Q: What does DFT-PBEsol give for L12 CrCo<sub>3</sub> (remark: doubtful)?
A: The magnetization M is 0.1 μB/atom.

Q: What does r²SCAN+rVV10 give for the (100) surface of Ni2PtF8 in C2/m (9.2 Å film) (remark: not the ground state)?
A: The magnetization M is 0.4 μB/atom.

Task: estimate the DFT-PBEsol result for CuSO<sub>4</sub> in #112.
Answer: magnetization M 0.2 μB/atom

Task: estimate the EV93 result for a (110) film of Mn2Fe3Co2 (about 11 Å thick (on the ordered crystal's own axes), with Pd for the outermost Co).
Answer: magnetization M 1.9 μB/atom

Task: estimate the DFT-HSE06 result for a (10-10)-oriented film of Ti<sub>6</sub>NiAs<sub>2</sub> (about 12 Å thick (on the ordered crystal's own axes), with Hf for the outermost Ti).
Answer: magnetization M 0.3 μB/atom

Task: estimate the DFT-PBEsol result for the (101) Hf<sub>3</sub>Mn<sub>2</sub>Ir surface in #123 (12.0 Å film).
Answer: magnetization M 0.3 μB/atom

Task: estimate the DFT-HSE06 result for the (100) Fe<sub>5</sub>Ga surface in #12 (13.8 Å film).
Answer: magnetization M 2.4 μB/atom

Task: estimate the DFT-HSE06 result for the (001) Fe<sub>13</sub>Si<sub>2</sub> surface in #12 (14.0 Å film).
Answer: magnetization M 2.4 μB/atom

Task: estimate the DFT-PBEsol result for the (010) surface of double perovskite Ca2FeOsO6 in P21/c (5.5 Å film) (remark: doubtful).
Answer: magnetization M 0.2 μB/atom

Task: estimate the DFT-HSE06 result for the (11-20) surface of PdNiCu2 in R-3m (3.9 Å film).
Answer: magnetization M 0.2 μB/atom

Q: What does rev-vdW-DF2 give for Cr<sub>3</sub>TeSe<sub>8</sub> in #164?
A: The magnetization M is 0.6 μB/atom.

Task: estimate the DFT-PBEsol result for CrNiP in #62 (remark: not the ground state).
Answer: magnetization M 0.4 μB/atom
Measurements on it find a net moment of 0.272 μB/atom (with 9.7% by weight of a second CrNiP phase, at 4.2 K, from an Arrott plot of magnetisation, on a polycrystal).